GaAl₃SbAs₃ in Pm, #6 by WC (remark: doubtful: it includes the strain energy of another functional's geometry) -> energy of formation -0.32 eV per atom
BaCa₂S₃ in P3̄m1, #164, As dopant on a S site (next to 6 Ca), 1 in every 12 substituted by GGA-PBEsol -> calculated widest gap near the Fermi level 0.966 eV, calculated gap between filled and empty levels 0.000 eV
cobalt triantimonide in Im3̄, #204, neutral missing Sb atom, supercell of 32 atoms by GGA-PBE -> largest spin moment on one atom 0.384 μB
AlInGa₄P₄As₂ in Cm, #8, Se dopant on a P site (next to 1 Al and 3 Ga), 1 in every 12 substituted by GGA-PBEsol -> substitution energy 0.56 eV
Mo₂AsP(010) slab in Pmc2₁, #26, t_film = 6.4 Å by LDA (remark: doubtful: it includes the strain energy of another functional's geometry) -> surface energy 2.63 J/m²
Ta₂VO₆ in P4₂/mnm, #136 by GGA-PBE -> largest spin moment on one atom 2.297 μB
δ-titanium dihydride, neutral missing H atom, supercell of 48 atoms by r²SCAN -> density of states within about 0.4 eV of the Fermi level 0.442 states/eV per atom
MgZnO₂ in P3m1, #156, P dopant on an O site (next to 3 Mg and 1 Zn), 1 in every 18 substituted by GGA-PBE -> net spin moment of the cell 0.999 μB, largest spin moment on one atom 0.315 μB
Na₅Cl₃Br₂(100) slab in C2/m, #12, t_film = 4.5 Å by GGA-PBEsol -> mean distance to the nearest neighbour 2.700 Å, distance between the film's outermost nuclei 4.423 Å, shortest distance between two atoms 2.630 Å
AlTaCSi(112̄0) slab in R3m, #160, t_film = 9.2 Å by GGA-PBE -> work function 4.08 eV
CoCu in P2/m, #10 by PET-OMat-S (machine-learned potential) -> lowest optical phonon at the zone centre (negative if imaginary) 99.48 cm⁻¹
2H-tungsten telluride, nanosheet, 2L by HSE06 -> ionization potential 4.97 eV
CeSnO4 in I41/amd by GGA-PBE -> density 5.769 g/cm³, mean distance to the nearest neighbour 2.020 Å, lattice constant a 7.244 Å, lattice constant c 7.082 Å, mean distance from Sn to its 4 nearest neighbours 1.971 Å
Hf3NbN4 in C2/m, (100) surface, 15.5 Å film by r²SCAN -> density of states within about 0.2 eV of the Fermi level 0.404 states/eV per atom
ZrHf₂SiO₈ in Pmmm, #47 by SevenNet-0 (machine-learned potential) -> energy of formation -3.11 eV per atom
ThMn2Ge2 in I4/mmm, (100) surface, 8.0 Å film by r²SCAN (remark: doubtful) -> work function 4.09 eV
Li₂RhGa in F4̄3m, #216, Ir dopant on a Rh site, 1 in every 8 substituted by r²SCAN -> lattice constant a 5.938 Å, mean distance from the doped site to its 8 nearest neighbours 2.575 Å, change in volume per atom 0.044 %
GaAl₃N₄(010) slab in Cm, #8, t_film = 4.7 Å by HSE06@PBE -> calculated smallest direct gap 3.054 eV [measured: Al0.75Ga0.25N (alloy, wurtzite, P63mc): band gap 5.25 eV (film, 300 K, deep-UV photoluminescence)]
LiYAgP2 in P2/m, neutral Y-on-Li antisite, 30-atom cell, from the pure elements by vdW-DF-cx (remark: doubtful: it includes the strain energy of another functional's geometry) -> defect formation energy 0.62 eV
B2 HfOs(110) slab, t_film = 6.8 Å by GGA-PBEsol -> work function 4.65 eV
Nowotny–Juza LiMgAs by HSE06@PBE -> calculated smallest direct gap 2.481 eV
rhombohedral molybdenum(IV) sulfide, nanosheet, 2L by LDA -> cleavage energy 0.22 J/m²
Ca₂As₅P in Cm, #8 by r²SCAN -> volume 22.9 Å³ per atom
Si6Sn3GeC2 in P3 by GGA-PBEsol -> hole mass (harmonic mean over directions) 0.339 m_e, shear modulus (Hill average) 59.27 GPa, Young's modulus (Hill average) 147.5 GPa, highest zone-centre vibration of the computed cell 771.0 cm⁻¹, energy of mixing from Si2SnGe and Si2SnC in the P31m structure -55.44 meV/atom, Poisson's ratio (Hill average) 0.244
Zn₃SSe₂(112̄0) slab in P3m1, #156, t_film = 6.0 Å by GGA-PBE -> calculated smallest direct gap 2.066 eV
hafnium zirconate(010) slab in Pmmn, #59, t_film = 5.4 Å by CHGNet 0.3.0+D3(BJ) (machine-learned potential) -> surface energy 1.71 J/m²
half-Heusler CePdBi(110) slab, t_film = 4.9 Å by GGA-PBE -> largest spin moment on one atom 0.968 μB
Nb₃AlC₂ in P6₃/mmc, #194, neutral missing Nb atom (3-fold site), supercell of 48 atoms by r²SCAN -> mean outward shift of the defect site's first shell of neighbours 0.002 Å, largest shift of a host atom 0.101 Å
In₂GeSiO₇ in Cm, #8, P dopant on an O site (site 1 of 5), 1 in every 21 substituted by HSE06@PBE -> calculated widest gap near the Fermi level 1.885 eV, calculated gap between filled and empty levels 1.885 eV, net spin moment of the cell 1 μB
molybdic oxide-II in P2₁/m, #11 by HSE06@PBE -> calculated smallest direct gap 4.278 eV [measured: MoO3 (orthorhombic alpha-MoO3, Pnma): smallest direct gap 3.2 eV (nanostructure, diffuse reflectance spectroscopy)]
Cu₂InAl₃(110) slab in Fmm2, #42, t_film = 8.6 Å by rVV10 (remark: doubtful: it includes the strain energy of another functional's geometry) -> surface energy 0.90 J/m²
TaN in P-62m by PW91 -> density of states within about 0.2 eV of the Fermi level 0.099 states/eV per atom